Simulation summary

At the OFR2 level, Cd3SeTe2 (P3m1) shows a calculated band-gap energy of 0.52 eV.
At the rVV10 level, H (I4/mmm) (at 2 GPa) (remark: doubtful: two programs disagree under rVV10) shows a calculated band-gap energy of 7.79 eV. Experiment gives H2 (solid, P63/mmc) at ambient pressure a band gap of 15.0 eV (solid molecular hydrogen).
According to r2SCAN, BaSrPdGa (R3m) (P = 2 GPa) has a lattice parameter a of 4.402 angstrom, a unit cell dimension c of 24.01 angstrom, a ρ of 4.958 g cm⁻³, a mean nearest-neighbor separation of 2.918 angstrom, a minimum first-shell distance around Ga of 2.542 angstrom and a longest center-to-vertex distance in the Ga coordination polyhedron of 2.542 angstrom.
According to PET-OMat-S (machine-learned potential), Ge3SeTe2 (Immm) has a bulk modulus B of 46 GPa.
At the r2SCAN level, Cs2MoO2S2 (C2/c) ((001) plane strained biaxially by -2.4%) (remark: without LO-TO splitting) shows an ω_max(Γ) of 887 cm-1.
At the r2SCAN level, Cs2CaCd2S4 (C2/m) shows an atomic volume of 29.3 Å^3/atom.
According to PBEsol, MgHgZn3Se5 (R3m) has an atomic volume of 24.3 Å^3/atom.
At the PBEsol level, LiTlI2 (Cmcm) (remark: without LO-TO splitting) shows an ω_max(Γ) of 316 cm-1.
At the HSE06 level, Sr2Mg4BiSb3 (Amm2) shows a mean interatomic distance between antimony and its 4 nearest neighbouring atoms of 2.874 angstrom.
At the LDA level, I (P2/c) shows an atomic volume of 38.1 Å^3/atom. In the lab, I (Cmce) shows a volume of 41.15 Å³/atom (100 K, diffraction).
At the WC level, NbIr3 (P6_3/mmc) shows a density of states within about 0.2 eV of the Fermi energy of 0.356 states/eV per atom.
According to r2SCAN, YPt3P (P4mm) has a lattice parameter a of 3.977 angstrom, a unit cell dimension c of 5.485 angstrom, a ρ of 13.50 g cm⁻³, a mean nearest-neighbor separation of 2.428 angstrom, a minimum first-shell distance around Pt of 2.232 angstrom and a longest center-to-vertex distance in the Pt coordination polyhedron of 2.365 angstrom.
According to LDA, HfV2AlIn3 (Fmm2) has a calculated band-gap energy of 0.00 eV.
According to LDA, alpha-quartz SiO2 (applied [1-100]–[0001] shear of +6.75%) (remark: without LO-TO splitting) has an ω_max(Γ) of 1138 cm-1. When unstrained SiO2 (P3221) is measured, the highest zone-centre phonon is 1157 cm⁻¹ (1.5 K, infrared reflectivity fit).
According to HSE06, K2Mg2Si2O7 (P-31m) (P = 4.5 GPa) has a calculated band-gap energy of 7.33 eV.
According to r2SCAN, Nb2W3C2N3 (P-6m2) has a bulk resistivity at room temperature of 60.3 μΩ-cm.